Q: What does optB88-vdW give for rock-salt HfN?
A: The mean atomic volume is 11.6 Å^3/atom.
In experiments on HfN (Fm-3m), the volume is 11.53 Å³/atom (diffraction).

Q: What does hybrid DFT (HSE06) give for tetragonal Ti2Ag (I4/mmm)?
A: The mean atomic volume is 17.1 Å^3/atom.

Task: estimate the PET-OMAD-S (machine-learned potential) result for Sr4SbAs (Cmcm).
Answer: mean atomic volume 34.0 Å^3/atom

Task: estimate the DFT (r2SCAN) result for monoclinic MgBi2S6 (C2/m).
Answer: mean atomic volume 25.4 Å^3/atom

Task: estimate the DFT (r2SCAN) result for YRuCu (Imma) (-2% biaxial strain in the (001) plane).
Answer: mean atomic volume 16.7 Å^3/atom

Q: What does PET-MAD-S 1.6 (machine-learned potential) give for ZnCdO2 (P-4m2)?
A: The mean atomic volume is 13.8 Å^3/atom.

Q: What does rigid-ion Morse (force field) give for orthorhombic MgNiO2 (Pmmm) (-3% strain applied along the [001] axis)?
A: The mean atomic volume is 9.2 Å^3/atom.

Task: estimate the PET-MAD-S 1.6 (machine-learned potential) result for ZrIn3 (I4/mmm) (+1.2% biaxial strain in the (001) plane).
Answer: mean atomic volume 22.5 Å^3/atom